rutile tin dioxide (P42/mnm), +1.2% [100]/[001] shear strain; AM05 (remark: without LO-TO splitting); highest-frequency Γ mode without LO–TO splitting 717 1/cm [lab value: unstrained SnO2 (P42/mnm): highest zone-centre phonon = 781 cm⁻¹ (Raman)]
Mo3Fe3In2 (R-3m); MACE-MPA-0 (machine-learned potential) (remark: without LO-TO splitting); highest-frequency Γ mode without LO–TO splitting 224 1/cm